YScO<sub>3</sub> [R-3, no. 148] by hybrid DFT (HSE06) => calculated band gap 6.21 eV [observed: YScO3 (amorphous): band gap 6.0 eV (film)]
IrSn4 [I41/acd] by DFT (r2SCAN) => calculated band gap 0.00 eV [observed: band gap 0 eV (a metal, no gap)]
Cs2VCl5F [I4mm] by hybrid DFT (HSE06) => calculated band gap 2.78 eV
Gd<sub>3</sub>YC<sub>2</sub>Te<sub>2</sub> [P3m1, no. 156] by hybrid DFT (HSE06) => calculated band gap 0.00 eV